r²SCAN gives Ag2CdSiS4 (Pmn21) a calculated least direct gap of 1.52 eV. As measured, it has a band gap of 2.56 eV (powder, diffuse reflectance).

r²SCAN+rVV10 gives 3R-molybdenum sulfide selenide a calculated least direct gap of 1.68 eV.

r²SCAN+rVV10 predicts that Nb2 Se9 (P-1) has a calculated least direct gap of 0.95 eV.

r²SCAN+rVV10 gives As1 S4 Y1 (P-1) a calculated least direct gap of 1.76 eV.

r²SCAN+rVV10 predicts that EuYbH2I2 (P4mm) has a calculated least direct gap of 0.24 eV and a calculated band gap with spin-orbit coupling of 0.00 eV.

r²SCAN+U gives beta-bismuth ferrite a calculated least direct gap of 2.25 eV and a calculated band gap with spin-orbit coupling of 2.06 eV.

r²SCAN+U predicts that nickel orthosilicate olivine has a calculated least direct gap of 3.89 eV.

r²SCAN predicts that Ga2 O5 Sr2 (Pbca) has a calculated least direct gap of 3.75 eV.